First-principles data

[PBEsol] CdI2-type HfTe2: a-axis length = 3.877 Å, c = 6.635 Å; vs experimental value: a = 3.951, c = 6.658 Å
[CAM-B3LYP] tetragonal Zn3P2, r2SCAN-optimized structure: calculated band gap = 3.5 eV; vs experimental value: band gap = 1.5 eV (tetragonal, direct)
[PBEsol] kamiokite (Mo3Fe2O8) (remark: in its own antiferromagnetic order): magnetic moment per atom = 0.0 μ_B/atom
[vdW-DF3-opt2] AsSeI in P21/c (remark: it relaxed far from the starting structure): a-axis length = 8.734 Å, b lattice parameter = 3.914 Å, c = 13.084 Å, lattice angle β = 129.77 degrees
[vdW-DF3-opt2] monoclinic In2Na2GeS6 in Cc, monoclinic: a-axis length = 12.196 Å, b lattice parameter = 7.774 Å, c = 12.335 Å, lattice angle β = 109.17 degrees; vs experimental value: a = 12.165, b = 7.821, c = 12.236 Å (single crystal, 293 K, single-crystal X-ray diffraction, on the paper's own axes)
[BLYP] YNiSb in F-43m: average volume per atom = 23 A^3/atom; vs experimental value: volume = 20.96 Å³/atom (diffraction)
[B3LYP] hexagonal NiS: formation energy from the elements = -0.6 eV/atom; vs experimental value: formation enthalpy = -92.8 kJ/mol, or -0.481 eV/atom (NiAs type, 298 K)
[rVV10] cubic K2ZnC4N4 in Fd-3m, cubic: average volume per atom = 22 A^3/atom; vs experimental value: volume = 22.41 Å³/atom (diffraction)
[revPBE] KEuGeS4 in P21: average volume per atom = 29 A^3/atom; vs experimental value: volume = 25.33 Å³/atom (167 K, diffraction)
[LC-ωPBE] orthorhombic ZrCuCsS3 in Cmcm, orthorhombic, r2SCAN-optimized structure: calculated smallest valence-to-conduction band separation at the same k-point = 6.13 eV; vs experimental value: band gap = 1.42 eV (diffuse reflectance)
[B3LYP] rock-salt LiBr in Fm-3m: highest zone-center phonon frequency with LO-TO splitting = 313 cm⁻¹, ωLO(q → 0) = 313 cm⁻¹; vs experimental value: zone-centre LO phonon = 324 cm⁻¹
[PBE] orthorhombic Cs2Sb in Pnma, orthorhombic (remark: it relaxed far from the starting structure): average volume per atom = 51 A^3/atom; vs experimental value: volume = 46.27 Å³/atom (diffraction)